Calculated properties

At the r²SCAN level, Cu2O(SO4) (C2/m) shows a largest spin magnetic moment in an atom-centered sphere of 0.65 Bohr magnetons and a stabilization energy of the best altermagnetic state over the best competing magnetic state of -4.9 meV per magnetic atom. When it is measured, the ordered moment is 0.86 μB (monoclinic dolerophanite, for Cu, 1.5 K, neutron powder diffraction).
According to r²SCAN, ordered MnFe2Ge0.5Si0.5 (No. 166) has a largest spin magnetic moment in an atom-centered sphere of 2.84 Bohr magnetons.
At the r²SCAN+rVV10 level, Cs2NbBr4F2 (No. 12) shows a largest spin magnetic moment in an atom-centered sphere of 0.41 Bohr magnetons.
According to r²SCAN+U+rVV10, ordered K0.5Na0.5FeCl4 (No. 12) has a largest spin magnetic moment in an atom-centered sphere of 3.90 Bohr magnetons.
According to r²SCAN, Na3Mg2RhO6 (C2/m) has a largest spin magnetic moment in an atom-centered sphere of 0.96 Bohr magnetons.
At the r²SCAN+rVV10 level, C10H8CoN6O4S2 (No. 2) shows a largest spin magnetic moment in an atom-centered sphere of 2.48 Bohr magnetons.
According to r²SCAN, Hf2Mn5B4 (No. 69) has a largest spin magnetic moment in an atom-centered sphere of 2.97 Bohr magnetons.
At the r²SCAN level, Cr4Mn2Al3C3 (C2/c) shows a largest spin magnetic moment in an atom-centered sphere of 2.53 Bohr magnetons and a stabilization energy of the best altermagnetic state over the best competing magnetic state of -54 meV per magnetic atom.